1. tetragonal Al$_{7}$NiPt$_{2}$Ru$_{4}$ (space group P4mm), at 2 GPa: PET-MAD-S 1.6 (machine-learned potential) volume 13.2 Å³/atom
2. trigonal BaBrI (space group P3m1): optB88-vdW volume 45.7 Å³/atom
3. tetragonal SnPb$_{3}$S$_{4}$ (space group P4/mmm): DFT-PBEsol volume 25.1 Å³/atom
4. orthorhombic ZnCdNiFe (space group Pmm2), -1.2% biaxial strain in the (001) plane: DFT-PBE volume 14.3 Å³/atom
5. YTaBr7Cl (space group P1), +1.2% biaxial strain in the (100) plane: PBE+D3(BJ) volume 32.5 Å³/atom
6. LaPO4 (space group I41/amd): DFT-PBEsol volume 13.6 Å³/atom [measured: LaPO4 (P21/c): volume 12.79 Å³/atom (diffraction)]
7. tetragonal NiCoGeSi (space group P4mm): DFT (LDA) volume 11.6 Å³/atom
8. trigonal ordered TiS$_{0.5}$Te$_{1.5}$ (space group P3m1): optB88-vdW volume 26.5 Å³/atom
9. Mo2N (space group R-3m), +0.75% uniaxial strain along [0001]: DFT-PBEsol volume 11.7 Å³/atom [measured: unstrained Mo2N (I41/amd): volume 11.76 Å³/atom (diffraction)]
10. β-Ge3N4 (space group P63/m), +1% biaxial strain in the (0001) plane: DFT-PBE volume 13.1 Å³/atom
11. orthorhombic CuPt (space group Amm2): DFT (LDA) volume 13.7 Å³/atom
12. monoclinic ordered Ge$_{1.5}$Si$_{1.5}$N$_{4}$ (space group Pm): WC volume 11.6 Å³/atom
13. Lu3Co3Sb4 (space group I-43d): DFT-PBE volume 20.6 Å³/atom
14. tetragonal ordered PbHf$_{0.5}$Ti$_{0.5}$O$_{3}$ (space group P4/mmm), at 10 GPa: DFT-PBEsol volume 12.4 Å³/atom
15. tetragonal Al$_{6}$CuIrMo (space group I4mm): DFT-r2SCAN volume 17.0 Å³/atom
16. hexagonal SiO$_{2}$ (space group P6$_{2}$22): PET-MAD-S 1.6+D3(BJ) (machine-learned potential) volume 13.6 Å³/atom [measured: volume 13.23 Å³/atom (diffraction)]
17. SnGeSi2O8 (space group C2): DFT-PBEsol volume 15.4 Å³/atom
18. tetragonal AlTiBi$_{2}$O$_{6}$ (space group P4/mmm): DFT-PBE volume 11.9 Å³/atom
19. trigonal In$_{6}$PAs$_{3}$Sb$_{2}$ (space group P3m1), +1.2% biaxial strain in the (0001) plane: DFT-r2SCAN volume 24.6 Å³/atom
20. trigonal Al$_{3}$BN$_{4}$ (space group P3m1): PET-OMat-S (machine-learned potential) volume 9.5 Å³/atom
21. monoclinic InKP$_{2}$S$_{7}$ (space group C2): DFT-r2SCAN volume 25.5 Å³/atom [measured: volume 24.74 Å³/atom (diffraction)]
22. rutile SnO$_{2}$ (space group P4$_{2}$/mnm), +2% uniaxial strain along [001]: rigid-ion Morse (force field) volume 12.1 Å³/atom [measured: unstrained SnO2 (P42/mnm): volume 11.91 Å³/atom (diffraction)]
23. orthorhombic PtHfSi (space group Pnma), +3% uniaxial strain along [001]: DFT-PBEsol volume 16.0 Å³/atom [measured: unstrained PtHfSi (Pnma): volume 15.91 Å³/atom (diffraction)]
24. tetragonal Sn$_{2}$ZrBa$_{3}$O$_{9}$ (space group P4/mmm), +2.4% biaxial strain in the (001) plane: rigid-ion Morse (force field) volume 14.8 Å³/atom
25. HfIr3 (space group Pm-3m): DFT (LDA) volume 14.7 Å³/atom [measured: volume 15.13 Å³/atom (diffraction)]
26. monoclinic NbMnF$_{7}$ (space group P2$_{1}$/m): PBE+U volume 13.9 Å³/atom
27. tetragonal ordered Zr$_{0.2}$Ti$_{0.8}$N (space group I4/m): DFT-PBEsol volume 9.9 Å³/atom
28. tetragonal AlCuPt$_{2}$ (space group P4/mmm): DFT-r2SCAN volume 13.8 Å³/atom
29. rhombohedral Al$_{2}$GaIn$_{4}$P$_{7}$ (space group R3m), at 2 GPa: GFN1-xTB (tight binding) volume 23.5 Å³/atom
30. cubic Co$_{16}$Zr$_{6}$Ge$_{7}$ (space group Fm$\bar{3}$m): DFT-PBE volume 13.3 Å³/atom
31. orthorhombic InAlSc$_{3}$YN$_{6}$ (space group Pmm2), +1.6% uniaxial strain along [100]: DFT-PBEsol volume 11.7 Å³/atom
32. 2H-GaCuO$_{2}$ (space group P6$_{3}$/mmc): DFT-PBE volume 11.4 Å³/atom [measured: GaCuO2 (R-3m): volume 11.32 Å³/atom (diffraction)]